LDA predicts that hexagonal CSTl$_{2}$V (11$\bar{2}$0) (P$\bar{6}$m2, no. 187) (t$_{film}$ = 3.5 Å) has a net magnetic moment of 0.20 μB per atom. PBE predicts that rhombohedral Fe$_{3}$Ni$_{2}$ (10$\bar{1}$1) (R$\bar{3}$m, no. 166) (t$_{film}$ = 9.9 Å) has a net magnetic moment of 1.87 μB per atom. vdW-DF-C09 gives the (001) surface of NiFe (C2/m) (4.3 Å film) a net magnetic moment of 1.79 μB per atom. RPBE+U predicts that a sheet of CrOCl has a net magnetic moment of 1.00 μB per atom. PBEsol predicts that trigonal CoRu (P$\bar{3}$m1, no. 164) has a net magnetic moment of 0.72 μB per atom. PBEsol gives hexagonal FeNi$_{3}$PtY (P$\bar{6}$m2, no. 187) a net magnetic moment of 0.64 μB per atom. vdW-DF-cx predicts that a sheet of VSe2 (P-3m1) (1 layer) has a net magnetic moment of 0.16 μB per atom. PBE gives the (001) surface of NiO (Fm-3m) (8.4 Å film) (remark: not the ground state) a net magnetic moment of 0.88 μB per atom. Measurements on MnPdGe (P-62m) find a net moment of 1.17 μB/atom (at 6 K). PBEsol gives MnPdGe (P-62m) a net magnetic moment of 1.12 μB per atom. PBEsol predicts that the (0001) surface of MnFe2Ni9 (P-3m1) (6.1 Å film) has a net magnetic moment of 1.25 μB per atom. AM05 gives orthorhombic CoFe$_{3}$NiPd (010) (Amm2, no. 38) (t$_{film}$ = 5.5 Å) a net magnetic moment of 1.90 μB per atom. PBE predicts that a sheet of monoclinic HfS$_{4}$V (P2/m, no. 10) (layer count 1) has a net magnetic moment of 0.17 μB per atom. PBEsol predicts that tetragonal AuBi$_{2}$CuFe$_{2}$ (001) (P$\bar{4}$m2, no. 115) (t$_{film}$ = 22.7 Å) has a net magnetic moment of 0.90 μB per atom. r2SCAN gives monoclinic CoMn$_{2}$NiP$_{2}$ (010) (P2$_{1}$/m, no. 11) (t$_{film}$ = 6.8 Å) a net magnetic moment of 1.25 μB per atom. rev-vdW-DF2 gives tetragonal rutile vanadium dioxide (100) (t$_{film}$ = 11.5 Å) a net magnetic moment of 0.34 μB per atom. As measured, MnP (Pnma) has a saturation moment per atom of 0.6 μB. PBE predicts that MnP (Pnma) has a net magnetic moment of 0.68 μB per atom. PBE gives the (110) surface of HfZrCrN3 (I4mm) (4.5 Å film) a net magnetic moment of 0.45 μB per atom. PBEsol predicts that ilmenite nickel titanium oxide (0001) (t$_{film}$ = 13.6 Å) has a net magnetic moment of 0.39 μB per atom. LDA gives tetragonal MnNaSb (P4/nmm, no. 129) (remark: not the ground state) a net magnetic moment of 1.19 μB per atom. WC predicts that a (10-10) film of MnBi (about 11 Å thick) has a net magnetic moment of 1.78 μB per atom. PBEsol gives the (10-10) surface of Mn2NiO3 (P-3m1) (8.0 Å film) (remark: doubtful) a net magnetic moment of 1.29 μB per atom. PW91 gives L11 CuNi (R$\bar{3}$m, no. 166) a net magnetic moment of 0.08 μB per atom. PBE predicts that a (10-10) film of ferrous selenide (FeSe) (~10 Å thick, outermost Se replaced by Te) has a net magnetic moment of 0.93 μB per atom. PBE gives the (11-20) surface of CoCu (P-6m2) (8.6 Å film) (remark: doubtful) a net magnetic moment of 0.81 μB per atom.